Computed values

GGA-PBEsol gives CsGeF₃ (P2₁/m) a shear modulus (Hill average) of 6.44 GPa, a Young's modulus (Hill average) of 16.71 GPa, a highest zone-centre vibration of the computed cell of 539.8 cm⁻¹, a Poisson's ratio (Hill average) of 0.297, a longitudinal speed of sound in a polycrystal of 2.393 km/s and a transverse speed of sound in a polycrystal of 1.286 km/s.
LDA gives 1T-PdSe₂ (P3̄m1) (at 5 GPa) a volume of 17.7 Å³/atom. Experiment gives PdSe2 (Pbca) at ambient pressure a volume of 21.20 Å³/atom (diffraction).
MACE-MPA-0 (machine-learned potential) gives NaHgSbTe₄ (I4̄) (remark: doubtful: it relaxed to a cell whose proportions differ from the given one's by over 8%) a bulk modulus of 10 GPa.
GGA-PBEsol predicts that Cs₂KLuCl₆ (Fm3̄m) has a theoretical band gap of 5.17 eV.
r²SCAN+D3(BJ) gives CaCdAsCl (R3̄m) a hole mass (harmonic mean over directions) of 0.354 m_e.
r²SCAN gives CsBrCl2 (P63/mmc) a mean electron mass of 1.91 m_e.
MACE-MPA-0 (machine-learned potential) predicts that Cr₃MnIn₂ (P4mm) has a lowest optical phonon at the zone centre (negative if imaginary) of 81.63 cm⁻¹.
HSE gives Ir₂AgAuSn₈ (I4/mmm) (applied [001]–[100] shear of +4.5%) a density of states within about 0.4 eV of the Fermi level of 0.356 states/eV per atom, an energy relative to the unstrained cell of 3.825 meV/atom and a shear stress of 1.124 GPa.
r²SCAN predicts that La₃CuGe₃ (Imm2) (biaxial ε∥ = -2%, (001) plane) has a volume of 24.3 Å³/atom.
GGA-PBEsol predicts that LaAgCuGa₃ (P6̄m2) (remark: without LO-TO splitting) has a top optical phonon of 238 cm-1.
r²SCAN+SOC gives Sc₂HfTe₄ (Cmmm) (biaxial ε∥ = +1%, (001) plane) a density of states within about 0.2 eV of the Fermi level of 0.614 states/eV per atom.
GGA-PBEsol gives Sr3Al2MoO9 (P-3m1) a bulk modulus of 171 GPa.
GGA-PBEsol predicts that Ti₂SiN (P6₃/mmc) has an elastic constant C33 of 376.3 GPa, an elastic constant C44 of 165.8 GPa, a Poisson's ratio (Hill average) of 0.238, a longitudinal speed of sound in a polycrystal of 8.705 km/s, a transverse speed of sound in a polycrystal of 5.102 km/s and an elastic Debye temperature of 735.3 K.
PET-OMAD-S (machine-learned potential) predicts that HgBe₄SSe₄ (R3m) has a volume of 18.2 Å³/atom.
rMS-RPBEl predicts that Ge5Si (P21) has a theoretical smallest direct gap of 0.708 eV.
EAM (force field) gives B2 TiAl (Pm3̄m) an energy relative to the P4/mmm structure of 117.8 meV/atom.
optB88-vdW predicts that CaLa2GeO (P4/mmm) (on the lattice of CaLa2SnO) has a density of states within about 0.2 eV of the Fermi level of 0.925 states/eV per atom.
GGA-PBEsol gives NaKInGaF₆ (F4̄3m) (applied [001]–[110] shear of +1.5%) a theoretical band gap of 3.94 eV.
BEEF-vdW predicts that ZnAl₂HfN₄ (I4̄2m) has an elastic constant C33 of 253.5 GPa, an elastic constant C44 of 97.66 GPa, a Poisson's ratio (Hill average) of 0.303, a longitudinal speed of sound in a polycrystal of 6.648 km/s, a transverse speed of sound in a polycrystal of 3.533 km/s and an elastic Debye temperature of 510.9 K.
r²SCAN+D3(BJ) predicts that BiSbOS₂ (P4/nmm) (+3% (001) biaxial strain, out-of-plane dimension fixed) has a lowest optical phonon at the zone centre (negative if imaginary) of -193.4 cm⁻¹.
GGA-PBEsol predicts that Sc₂ZnHfO₆ (R3) has a bulk modulus of 175 GPa.
vdW-DF-cx gives Ca₂IrCdC (P4/mmm) a density of states within about 0.2 eV of the Fermi level of 0.428 states/eV per atom.
TASK gives ordered Hf₀.₅Zr₀.₅Li (P4mm) a density of states within about 0.2 eV of the Fermi level of 0.446 states/eV per atom and a mean Fermi velocity of 3.407 10⁵ m/s.
rVV10 gives Al2HfN2 (R-3m) (on the lattice of Sc2HfN2) a density of states within about 0.2 eV of the Fermi level of 0.299 states/eV per atom.
GGA-PBEsol predicts that 3R-LaCuO₂ (+3% strain along [112̄0], no Poisson relaxation) (remark: without LO-TO splitting) has a top optical phonon of 631 cm-1. When unstrained LaCuO2 (3-layer polytype, R-3m) is measured, the highest zone-centre phonon is 652 cm⁻¹ (powder, Raman).
PET-MAD-S 1.6 (machine-learned potential) gives BaSbAs (Amm2) an energy of formation of -0.96 eV/atom.
r²SCAN predicts that SiCN2 (Pmn21) has a static permittivity of 7.8.
LDA predicts that NiAs-type TiSe (P6₃/mmc) (biaxial ε∥ = -1%, (112̄0) plane) has a volume of 16.0 Å³/atom. In the lab, unstrained TiSe (P63/mmc) shows a volume of 17.06 Å³/atom (diffraction).
GGA-PBEsol gives AlNbO4 (I41md) a static permittivity of 104.2. Experiment gives AlNbO4 (C2/m) a static permittivity of 12 (ceramic, at microwave frequency).
GGA-PBEsol predicts that Ag (Fm3̄m) (uniaxial strain ε = -0.8% along [111]) has a resistivity times mean free path, ρλ (in the basal plane) of 8.389 10⁻¹⁶ Ω m², a resistivity times mean free path, ρλ (along c) of 8.327 10⁻¹⁶ Ω m², an energy relative to the unstrained cell of 0.423 meV/atom and a uniaxial stress, positive in tension of -1.165 GPa.
r²SCAN predicts that CuTl₃Sb₂Te₂ (P4̄m2) has a lowest optical phonon at the zone centre (negative if imaginary) of 18.07 cm⁻¹.
DD-r²SCANH gives YCd₂SbO₆ (R3) a theoretical band gap of 4.51 eV.